We ran PET-OMat-S+D3(BJ) (machine-learned potential) on Mo3S2Se4 (Cm) and found that its formation energy is -0.8 eV/atom. When Fe2CoNiGe8 (Immm) is calculated with DFT-PBEsol, the lattice constant a is 6.081 Å, the lattice constant b is 8.053 Å, the lattice constant c is 8.054 Å, the density is 6.823 g/cm³, the mean distance to the nearest neighbour is 2.281 Å and the shortest distance from Ni to its first shell of neighbours is 2.293 Å. When orthorhombic C4H16Cl6N2Pt (Immm) ([100] axis strained uniaxially by -2.4%) is calculated with WC (remark: doubtful), the electron effective mass is 2.36 m_e. We ran hybrid DFT (HSE06) on orthorhombic intermetallic YbNiIn2 (Cmcm) ([010] axis strained uniaxially by -1%) and found that its density of states within about 0.2 eV of the Fermi level is 0.356 states/eV per atom. When BaMgLa2O5 (Immm) is calculated with DFT (LDA), the calculated smallest direct gap is 2.792 eV. When rhombohedral strontium nickel palladium silicide (SrNiPdSi) (R3m) is calculated with DFT (r2SCAN), the formation energy is -0.6 eV/atom. When trigonal ordered In0.125Ga0.875Te0.375Se0.625 (P3m1) (ε_biax = +1.5% in the (0001) plane) is calculated with HSE06+D3, the lattice constant a is 3.966 Å, the lattice constant c is 33.27 Å, the density is 5.058 g/cm³, the mean distance to the nearest neighbour is 2.531 Å, the shortest distance from Se to its first shell of neighbours is 2.521 Å and the longest distance from Se to its first shell of neighbours is 2.527 Å. When orthorhombic intermetallic VPd5 (Cmmm) (-2.4% (100) biaxial strain, out-of-plane dimension fixed) is calculated with DFT (LDA), the magnetic moment is 0.1 μB/atom. When rhombohedral Ba6Mo2N6O (R-3) is calculated with DFT-PBEsol, the density is 5.747 g/cm³, the mean distance to the nearest neighbour is 2.227 Å, the lattice constant a is 8.054 Å, the lattice constant c is 17.22 Å and the mean distance from the Mo site to its 3 nearest neighbours is 1.837 Å. We ran SevenNet-l3i5 (machine-learned potential) on trigonal scandium indium aluminum nitride (ScInAlN3) (P3m1) and found that its elastic constant C44 is 51.36 GPa, its Poisson's ratio (Hill average) is 0.336, its longitudinal speed of sound in a polycrystal is 6.915 km/s, its transverse speed of sound in a polycrystal is 3.435 km/s and its elastic Debye temperature is 479.6 K. We ran DFT-PBEsol on trigonal cadmium hexafluorozirconate (P-31c) and found that its hole mass (harmonic mean over directions) is 5.385 m_e. When orthorhombic intermetallic PtNi (Pmmn) ([001] axis strained uniaxially by -2%) is calculated with DFT-PBEsol, the energy relative to the unstrained cell is 3.965 meV/atom and the uniaxial stress, positive in tension is -5.303 GPa. Experiment gives unstrained Mn2O3 (R-3) a volume of 9.87 Å³/atom (diffraction). We ran DFT-PBEsol on rhombohedral manganese(III) oxide (R-3) (ε_biax = -3% in the (0001) plane) and found that its volume is 9 Å³/atom. When orthorhombic barium yttrium lithium telluride (BaYLiTe3) (Cmcm) is calculated with DFT-PBEsol, the volume is 31 Å³/atom. When monoclinic CdPb2S2Se (C2/m) is calculated with RS-DDH, the calculated band gap is 0.8 eV. When orthorhombic AlBa3GeSn2 (Imm2) ([100] axis strained uniaxially by -1.5%) is calculated with DFT (r2SCAN), the density of states within about 0.2 eV of the Fermi level is 0.481 states/eV per atom, the energy relative to the unstrained cell is 1.692 meV/atom and the uniaxial stress, positive in tension is -0.946 GPa.